Calculated properties

Calculations on In in I4/mmm with PBE yield a V/N of 27.4 Å³ per atom. Experiment gives it a volume of 25.49 Å³/atom (diffraction).